DFT results

LuLaPCl in R3m | SevenNet-0 (machine-learned potential) | bulk modulus 59 GPa
bcc Ta | GGA-PBE | bulk modulus 197 GPa; vs measured: bulk modulus = 196.3 GPa (bcc, polycrystal, 298 K)
LiZnPO4 in Pnma | SevenNet-0 (machine-learned potential) | bulk modulus 94 GPa
hcp Sc in P63/mmc | MACE-MPA-0 (machine-learned potential) | bulk modulus 39 GPa; vs measured: bulk modulus = 56.6 GPa (CRC Handbook value)
Ga3Al4P4As3 in R3m | GFN1-xTB (tight binding) | bulk modulus 66 GPa
HfZrTiS6 in P3m1 | MACE-MPA-0 (machine-learned potential) | bulk modulus 94 GPa
ordered AlP0.5As0.5 in R-3m | GFN1-xTB (tight binding) | bulk modulus 88 GPa
CaF2-type NiSi2 | DFT-LDA | bulk modulus 167 GPa